Compound & Space group & System & Theory & Result & lab value \\
\hline
monoclinic Ti$_5$HgS$_8$ & C2/m, monoclinic & - & r²SCAN+rVV10 & atomic volume 18.7 Å³/atom & - \\
orthorhombic AlPt$_3$Fe$_2$ & Cmmm, orthorhombic & (132)-oriented surface & DFT-r2SCAN & electron work function 4.92 eV & - \\
monoclinic MoLaO$_4$ & C2/c, monoclinic & (010)-oriented surface & DFT-r2SCAN & surface energy γ 0.72 J/m² & - \\
KYCu2P2 & P-3m1 & - & DFT-r2SCAN & ρ(300 K) for 8 nm × 8 nm wire (r2SCAN, SOC-corrected where applicable) 77.3 uOhm cm; r2SCAN Drude scattering time τ of electrons at 300 K, including any SOC correction 20.3 fs; r2SCAN Ziman electron-phonon resistivity at 77 K, SOC-corrected where applicable 8.41 uOhm cm; plasma frequency ω$_p$ (r²SCAN, with any spin-orbit correction) 1.92 eV; temperature coefficient of the phonon-limited resistivity at 300 K (r2SCAN, with any spin-orbit correction) 0.378 % per K; resistivity along the most resistive direction divided by that along the least resistive (r²SCAN, any spin-orbit correction included) 130.32 & - \\
monoclinic Cs$_2$TeSe$_3$ & P2$_1$/c, monoclinic & (010)-oriented surface & r²SCAN+rVV10 & surface energy γ 0.21 J/m² & - \\
ScHf3N2 & P-3m1 & - & DFT-r2SCAN & bulk modulus 158 GPa & - \\
tetragonal GaInCu$_2$Te$_4$ & I$\bar{4}$, tetragonal & - & DFT-HSE06 & theoretical energy gap 1.16 eV & GaInCu2Te4 (alloy, I-42d): band gap = 1.27 eV (film, optical absorption) \\
tetragonal ThY$_4$N$_5$ & I4/m, tetragonal & (310)-oriented surface & DFT-r2SCAN & surface energy γ 1.13 J/m² & - \\